First-principles data

Within r2SCAN, an equimolar H/NC/SiH3 monolayer on the carbon face of cubic SiC(111) under a strain of +2.2% is found to have an electron affinity χs of 5.76 eV. Within DFT-r2SCAN, LiAg2PO4 (I-4) is found to have a ΔEf of -1.68 eV/atom. Within DFT-r2SCAN, BaPdGa (P213) is found to have a magnetic moment per atom of 0.00 μB/atom. Rh2PbTe (P-6m2) was studied in DFT-r2SCAN, where its ΔEf equals -0.26 eV/atom. CrGa4 (Im-3m) was studied in DFT-r2SCAN, where its theoretical E_gap equals 0.00 eV. ordered Rb0.5K0.5I (Fm-3m) was studied in DFT-r2SCAN, where its ΔEf equals -1.67 eV/atom. A (100) slab of LaPdBi (F-43m) was studied in r2SCAN+rVV10, where its surface energy per unit area equals 1.01 J/m2. A (10-10) slab of magnesium oxide (P63/mmc) was studied in DFT-r2SCAN, where its surface energy per unit area equals 1.69 J/m2. Measurements on MgO (Fm-3m) find a mean surface energy of 1 J/m² (298 K, in vacuum). Within DD-r2SCANH with spin-orbit coupling, ordered K0.5Li0.5BiO3 (P-31m) is found to have a theoretical E_gap of 4.61 eV. GaAs doped to 10^16.4 cm⁻³ with carbon and heat-treated at 400 °C following growth at 600 °C in 10^−1 bar of hydrogen with the anion chemical potential a fraction 0.38 of the way from the anion-poor to the anion-rich limit was studied in HSE (33% exact exchange) defect energies with PBEsol corrections in mass action, where its decimal logarithm of the hole number density per cubic centimetre equals 16.39 and its log10 of the number of compensating elementary charges per cm³ equals 14.14. Within DFT-r2SCAN, LaNi4Sn2 (P42/mnm) is found to have a theoretical E_gap of 0.00 eV. Within DFT-r2SCAN, Cs3GdO3 (P-1) (remark: the magnetic order is undecided) is found to have a magnetic moment per atom of 0.00 μB/atom. Within DFT-HSE06, NaAs4O6Br (P6/mmm) is found to have a theoretical Eg^dir of 4.47 eV. Ca5Bi3 (P63/mcm) was studied in DFT-r2SCAN, where its maximum magnetic moment on an individual atom equals 0.07 Bohr magnetons, its volume magnetization μ0M equals 0.04 T and its magnitude of the spin polarization at the Fermi level equals 18 %. Within DFT-r2SCAN, ThMg2 (Fd-3m) is found to have a mean atomic volume of 26.0 A^3/atom. In the lab, it shows a volume of 26.23 Å³/atom (diffraction). ordered GaAlSe0.5S2.5 (Pmc21) was studied in DFT-HSE06, where its theoretical E_gap equals 3.19 eV. Ni3GaSb (P-6m2) was studied in DFT-r2SCAN, where its density ρ equals 8.81 g/cm3, its E_hull (compound itself excluded from the hull) equals -11 meV/atom, its E_coh per atom equals 4.18 eV/atom and its density of states at the Fermi level equals 0.46 per eV per atom. In the lab, Ni3GaSb (ε, hexagonal, P63/mmc) shows a density of 8.56 g/cm³ (calculated from lattice parameters, X-ray density). Within r2SCAN+rVV10, NaZn3AlS5 (Cmc21) is found to have a mean atomic volume of 20.7 A^3/atom. Ho3Pt3In3H (P-6) was studied in DFT-r2SCAN, where its density ρ equals 12.20 g/cm3 and its density of states at the Fermi level equals 0.641 per eV per atom. A (110) slab of chalcopyrite zinc silicon arsenide (I-42d) was studied in HSE06, with the vacuum from r2SCAN+rVV10, where its ionisation energy calculated with HSE06 equals 5.39 eV and its hybrid-functional (HSE06) electron affinity at the most stable facet equals 3.64 eV. Within DFT-r2SCAN, ZrCoSn (Pnma) is found to have a density ρ of 8.03 g/cm3 and an E_coh per atom of 4.97 eV/atom. Ba2Sr2Cu13 (P6/mmm) was studied in DFT-PBE, where its ΔEf equals -0.01 eV/atom. Within DFT-r2SCAN, MnCu2Be (P4/mmm) is found to have a maximum magnetic moment on an individual atom of 3.84 Bohr magnetons, a volume magnetization μ0M of 0.00 T, a magnitude of the spin polarization at the Fermi level of 0.0 % and an energy gain of the FM state over the most stable alternative spin configuration of -125 meV per magnetic atom. Within DFT-r2SCAN, HfPSe (P4/nmm) is found to have a ΔEf of -1.20 eV/atom.